- CdO, (110) film, about 9 Å thick, with Ni for the outermost Cd: PBEsol magnetization M 0.18 μ_B/atom
- RhCo4Ni2 in R3m, (11-20)-oriented surface, 6.4 Å slab: PBE magnetization M 1.32 μ_B/atom
- CoFe in Pm-3m, (110)-oriented surface, 7.9 Å slab: PBEsol magnetization M 2.22 μ_B/atom
- Fe2SeTe in P-6m2, (11-20)-oriented surface, 6.0 Å slab: PBE magnetization M 1.13 μ_B/atom
- CoPd in R-3m: r²SCAN+rVV10 magnetization M 1.12 μ_B/atom; vs lab value: CoPd (alloy, Fm-3m): saturation moment per atom = 1.165 μB (magnetic induction)
- Co2FeAl in Fm-3m, (110)-oriented surface, 6.0 Å slab: PBE magnetization M 1.21 μ_B/atom
- poitevinite (H2CuSO5), atomically thin sheet, N = 2 layers: PBE+D3(BJ) (remark: doubtful) magnetization M 0.11 μ_B/atom
- LiFeF4 in Cmmm, (100) surface, 9.7 Å film: PBEsol (remark: not the ground state) magnetization M 0.78 μ_B/atom
- CrMn3Te4 in P-3m1: r²SCAN (remark: not the ground state) magnetization M 2.04 μ_B/atom
- Cs2MnH3F3 in Fmm2: PBEsol magnetization M 0.33 μ_B/atom
- L11 PtCo, (11-20)-oriented surface, 8.1 Å slab: PBE magnetization M 1.16 μ_B/atom
- PdNi, (110) film, about 9 Å thick ({100} on the underlying cubic axes), with Ru for the outermost Pd: PBEsol magnetization M 0.81 μ_B/atom